DFT results

Q: What does r²SCAN+U give for NiFeReO6 [P-421m]?
A: The density is 6.94 g/cm³ and the energy above competing phases is 76 meV/atom.

Q: What does DFT (r2SCAN) give for Ca3Cu4 [R-3m]?
A: The net magnetic moment is 0.0 μB/atom.

Task: estimate the HSE06+D3 result for NOCl [Pnma].
Answer: formation energy 0.0 eV/atom

Task: estimate the r²SCAN+U result for Sr2FeGaO5 [Ima2].
Answer: density 5.21 g/cm³ and energy above competing phases 0 meV/atom

Task: estimate the DFT (r2SCAN) result for TiVSn [I4mm].
Answer: net magnetic moment 0.3 μB/atom

Q: What does r²SCAN+rVV10 give for EuH2S2 [P-3m1]?
A: The largest atomic moment is 6.84 μB, the magnetisation is 0.80 T and the lead of parallel spins over the best other order is 0.0 meV per magnetic atom.

Q: What does r²SCAN+rVV10 give for Cs4CuCl5 [P-4m2]?
A: The formation energy is -2.0 eV/atom.

Task: estimate the DFT (r2SCAN) result for ScPdSi [P-62m].
Answer: volume 16 Å³/atom

Task: estimate the vdW-DF3-opt2 result for Er2AuCl7 [C2] (remark: 4f moments left out).
Answer: net magnetic moment 0.0 μB/atom

Task: estimate the r²SCAN+U result for RbVF3 [R-3m].
Answer: formation energy -3.0 eV/atom

Q: What does DFT (r2SCAN) give for NaMnCrTe2 [P-4m2]?
A: The largest atomic moment is 4.20 μB, the magnetisation is 0.00 T and the lead of parallel spins over the best other order is -401 meV per magnetic atom.

Q: What does hybrid DFT (HSE06) give for RbClO4 (rubidium perchlorate) [C2/m]?
A: The calculated band gap is 7.7 eV.

Task: estimate the DFT-PBE result for CrSe2 [I-42d].
Answer: net magnetic moment 0.7 μB/atom

Q: What does hybrid DFT (HSE06) give for Li2SiF6 [P321]?
A: The calculated least direct gap is 11.02 eV.

Task: estimate the DFT (r2SCAN) result for Li5BiO4 [P21/m].
Answer: net magnetic moment 0.0 μB/atom

Task: estimate the r²SCAN+rVV10 result for NaLiHg2Cl6 [Pmc21].
Answer: volume 24 Å³/atom

Q: What does DFT (r2SCAN) give for PbTi3O7 [P21/m]?
A: The net magnetic moment is 0.0 μB/atom.

Q: What does r²SCAN+rVV10 give for Ag2TcI2Cl4 [I4/mmm]?
A: The net magnetic moment is 0.3 μB/atom.

Q: What does DFT (r2SCAN) give for Pd5O2F6 [P-42m]?
A: The density is 6.32 g/cm³, the energy above competing phases is 111 meV/atom, the cohesive energy is 3.47 eV/atom and the states at Fermi level is 0.27 per eV per atom.

Task: estimate the r²SCAN+U result for MgMnCl4 [Fdd2].
Answer: formation energy -1.9 eV/atom

Q: What does DFT (r2SCAN) give for BaO (barium oxide) [P4/nmm]?
A: The formation energy is -2.6 eV/atom.
When BaO (Fm-3m) is measured, the formation enthalpy is -553.5 kJ/mol, or -2.868 eV/atom.

Task: estimate the DFT (r2SCAN) result for KCr2OsO6 [C2221].
Answer: density 4.88 g/cm³, energy above competing phases 38 meV/atom and cohesive energy 5.22 eV/atom

Q: What does r²SCAN+rVV10 give for CaMnSb2 [Pnma]?
A: The density is 5.48 g/cm³, the energy above competing phases is -36 meV/atom, the cohesive energy is 3.52 eV/atom and the states at Fermi level is 0.03 per eV per atom.
In the lab, it shows a density of 5.43 g/cm³ (SrZnSb2 type, single crystal, X-ray density, X-ray diffraction).

Q: What does hybrid DFT (HSE06) give for CaTe [F-43m]?
A: The calculated band gap is 3.9 eV.
When CaTe (Fm-3m) is measured, the optical gap is 4.1 eV.